Simulation summary

[PBE] Co₂CuAl in P6̄m2: formation enthalpy = 0.00 eV per atom
[PET-OMat-S (machine-learned potential)] ordered In₀.₅Al₀.₅N in R3̄m (remark: without LO-TO splitting): top zone-centre optical mode = 584 cm⁻¹
[SevenNet-l3i5 (machine-learned potential)] Mg₂YTaO₆ in P4/mmm: mean atomic volume = 14.1 Å^3/atom
[PBEsol] B₃AlP₂As₂ in Cm: mean atomic volume = 14.6 Å^3/atom
[MS2] ordered In₀.₅Ga₁.₅NAs in Pm, under biaxial strain of +2.25% in the (001) plane: electronic density of states near the Fermi level (within about 0.2 eV) = 0.091 states/eV per atom
[PBEsol] CuBiSCl₂ in Cmcm, ε_[010] = -2%, uniaxial (remark: doubtful: it relaxed to a cell whose proportions differ from the given one's by over 8%): mean atomic volume = 20.8 Å^3/atom; vs experiment: unstrained CuBiSCl2 (Cmcm): volume = 21.81 Å³/atom (diffraction)
[PBE+D3(BJ)] In4Se3S in P3m1: unit-cell parameter a = 3.985 angstrom, unit-cell parameter c = 16.42 angstrom, mass density = 5.354 g/cm³, avg. NN distance r_NN = 2.624 angstrom
[PBEsol] CuO (cupric oxide) in P6₃/mmc (remark: doubtful): unit-cell parameter c = 16.90 angstrom
[r2SCAN+D3(BJ)] HfTiSe4 in P-3m1, +2% uniaxial strain along [11-20]: unit-cell parameter a = 3.660 angstrom, unit-cell parameter c = 12.15 angstrom, mass density = 6.313 g/cm³, avg. NN distance r_NN = 2.602 angstrom, shortest Se–X distance (X in the first shell) = 2.566 angstrom, maximum first-shell bond length around selenium = 2.654 angstrom
[HSE06] ordered Sc₀.₂₅In₀.₂₅Al₀.₅N in P1, P1-type order, 56% pairs of dissimilar atoms (remark: doubtful: it includes the strain energy of another functional's geometry): energy relative to the ordered Pm structure = -8.168 meV atom⁻¹
[PET-OMat-S (machine-learned potential)] Sr2HfTiO6 in P4/mmm, -0.5% uniaxial strain along [100]: strain energy = 0.241 meV atom⁻¹, uniaxial stress (tension positive) = -1.202 GPa
[HSE06@PBE] ordered AlP₀.₅As₀.₅ in P3m1, ε_[0001] = +2%, uniaxial: computed direct band gap = 2.901 eV
[PBEsol] Ni in Fm-3m: electronic density of states near the Fermi level (within about 0.2 eV) = 1.583 states/eV per atom, mean magnitude of the group velocity on the Fermi surface = 3.011 10⁵ m/s, DOS spin polarization near E_F = -78.86 %, highest spin moment of any atom = 0.672 Bohr magnetons; vs experiment: ordered moment = 0.6 μB (fcc, for Ni, 0 K, neutron diffraction)
[LDA] HfZrCN in R3m, under biaxial strain of -1.5% in the (0001) plane: electronic density of states near the Fermi level (within about 0.2 eV) = 0.239 states/eV per atom, mean magnitude of the group velocity on the Fermi surface = 8.450 10⁵ m/s
[optB88-vdW] Bi₂Sr₂CaCu₂O₈ in I4/mmm (remark: doubtful): electronic density of states near the Fermi level (within about 0.4 eV) = 0.164 states/eV per atom
[PBE] Pb₂CdSeTe₂ in I4mm: computed E_gap = 0.00 eV